Computed values

We ran DFT (PBEsol) on AlCuMo<sub>2</sub>O<sub>8</sub> in P2 and found that its computed bandgap energy is 0.6 eV. When AlFeLa<sub>2</sub>O<sub>6</sub> in Fm-3m (at 7.5 GPa) is calculated with r2SCAN meta-GGA, the max. atomic spin moment m<sub>s</sub> is 3.882 μB. We ran MS2 on CaHg<sub>2</sub>O<sub>5</sub>Sn in P3m1 and found that its computed bandgap energy is 0.0 eV. When CMo in P6<sub>3</sub>/mmc (lattice parameters set to MoN values) is calculated with DFT (PBEsol), the density of states within about 0.2 eV of the Fermi energy is 0.355 states/eV per atom and the ⟨v<sub>F</sub>⟩ is 4.067 10⁵ m/s. When Si0.75Ge0.25 (diamond-type random alloy, Fd-3m) is measured, the highest zone-centre phonon is 502 cm⁻¹ (film, 300 K, Raman scattering). We ran DFT (PBE) on GeSi3 in R3m (+1.5% biaxial strain in the (0001) plane) (remark: without LO-TO splitting) and found that its highest Γ-point phonon frequency is 468 1/cm. We ran MACE-MPA-0+D3(BJ) (machine-learned potential) on Cs<sub>2</sub>O<sub>6</sub>S<sub>2</sub>Zn in R-3m (remark: without LO-TO splitting) and found that its highest Γ-point phonon frequency is 848 1/cm. When TaNbAsP in Imm2 (-0.8% biaxial strain in the (100) plane) is calculated with DFT (PBEsol), the unit-cell parameter a is 3.368 Å, the length of lattice vector b is 3.378 Å, the cell parameter along the c axis is 11.35 Å, the mass per unit volume is 9.769 g/cm³, the average distance from each atom to its closest neighbor is 2.533 Å and the minimum first-shell distance around Nb is 2.506 Å. When MoO<sub>4</sub>Ta in P-6m2 is calculated with rev-vdW-DF2, the volume is 12 Å3/atom. When Ag<sub>2</sub>CuTi in P4/mmm (at 16 GPa) is calculated with DFT-LDA, the density of states within about 0.2 eV of the Fermi energy is 1.432 states/eV per atom, the ⟨v<sub>F</sub>⟩ is 2.047 10⁵ m/s, the degree of spin polarisation around E<sub>F</sub> is 33.75 % and the max. atomic spin moment m<sub>s</sub> is 0.734 μB. When CoCrSi<sub>2</sub> in P2<sub>1</sub> ([001], [010] shear strain component = +2.25%) is calculated with DFT (PBE), the net spin moment is 0.2 μ_B/atom. We ran MACE-MPA-0 (machine-learned potential) on ordered Na<sub>0.5</sub>Li<sub>0.5</sub>C in C2/c (-0.75% (001) biaxial strain) and found that its strain energy E<sub>s</sub> is 0.455 meV per atom and its average in-plane stress (σ<sub>xx</sub> + σ<sub>yy</sub>)/2 (tensile > 0) is -0.679 GPa. When MgTe (P63mc) at ambient pressure is measured, the volume is 33.00 Å³/atom (diffraction). We ran DFT (PBE) on MgTe in F-43m (at 3 GPa) and found that its volume is 32 Å3/atom. We ran HSE06@PBE on CO<sub>6</sub>Si<sub>2</sub> in C2 (-1% uniaxial strain parallel to [010]) and found that its computed bandgap energy is 8.1 eV. When GeO2 (P42/mnm) is measured, the volume is 9.23 Å³/atom (diffraction). When GeO2 in R32 is calculated with SevenNet-l3i5+D3(BJ) (machine-learned potential), the volume is 19 Å3/atom. We ran DFT-LDA on GaGe<sub>2</sub>SbTe<sub>5</sub> in P3m1 and found that its density of states within about 0.2 eV of the Fermi energy is 0.287 states/eV per atom. We ran DFT (PBEsol) on LiZn in P4/mmm and found that its mass per unit volume is 4.243 g/cm³, its unit-cell parameter a is 2.980 Å, its cell parameter along the c axis is 3.186 Å and its avg. NN distance at the Li site (12 neighbors) is 2.755 Å.